DFT results

Formula	Space group	Case	Theory	Mean atomic volume [A^3/atom]	observed
ordered Mg₀.₅Zn₀.₅O	C2/m	+2% uniaxial strain parallel to [010]	r²SCAN	9.6	-
ordered Ge₀.₇₅Si₀.₂₅	P-4m2	+2% uniaxial strain parallel to [001]	r²SCAN	22.4	-
SnSi₂Ge₃	Cm	Imm2 ordered phase	GGA-PBEsol	23.6	-
ordered GaTe₀.₁₂₅Se₀.₈₇₅	P3m1	(0001)-plane biaxial strain: -0.8%	PBE+D3(BJ)	25.0	-
Li₆CSe	P-6m2	under an applied pressure of 3 GPa	SevenNet-l3i5 (machine-learned potential)	13.1	-
ordered Sn₀.₅Si₀.₅O₂	Pmmm	under an applied pressure of 5 GPa	rigid-ion Morse (force field)	10.0	-
bismuth telluride chloride (BiTeCl)	P6₃mc	-	r2SCAN+D3(BJ)	33.1	-
SnCSi₁₄	P-42m	-	PET-OMat-S (machine-learned potential)	19.6	-
RuCu9Al2	P-3m1	at 5 GPa	r²SCAN	11.8	-
YAgOSe	I41md	-	SevenNet-0 (machine-learned potential)	19.5	-
indium(III) oxide (In₂O₃)	C2/m	(100)-plane biaxial strain: +2%	GGA-PBEsol	13.5	unstrained In2O3 (R-3c): volume 12.61 Å³/atom (diffraction)
ordered Na₀.₅Li₀.₅Ge	C2/c	-	GGA-PBE	26.9	-